First-principles data

With PBE, we obtain for Sc₂GaN₃ (Immm) a lattice parameter a of 3.143 angstrom, a length of lattice vector b of 4.515 angstrom and a lattice parameter c of 9.324 angstrom.
Calculations on In2Al5Ga3Sb10 (Pm) with PBEsol (remark: doubtful: the k-mesh, or the interpolation on it, may be too coarse) yield a lattice parameter a of 7.605 angstrom, a length of lattice vector b of 4.416 angstrom, a lattice parameter c of 18.10 angstrom and a conventional-cell β of 97.89 °.
Calculations on β-GaSe (P63/mmc) with PBE+D3(BJ) yield a lattice parameter a of 3.774 angstrom and a lattice parameter c of 15.94 angstrom. In the lab, GaSe (P63/mmc) shows a = 3.76, c = 15.94 Å (X-ray diffraction).
With PBE, we obtain for Pb substituting for Sb in Ta3Sb (Pm-3n) (1 in 8) a lattice parameter a of 5.309 angstrom, a doped-site bond distance d_avg, averaged over the 12 nearest neighbours of 2.996 angstrom and a ΔV_atom/V_atom of 0.522 %.